Simulation summary

Formula & Symmetry & Theory & Mean density of states in a window of roughly ±0.4 eV centred on E_F [states/eV per atom] & Spin polarisation of the electronic states near the Fermi level [%] & Maximum site-projected spin moment [Bohr magnetons] & experiment \\
\hline
Sr2Cu2CoO2S2 & I4/mmm, tetragonal & vdW-DF2 & 0.459 & -50.60 & 1.106 & ordered moment = 3.81 μB (for Co, powder neutron diffraction) \\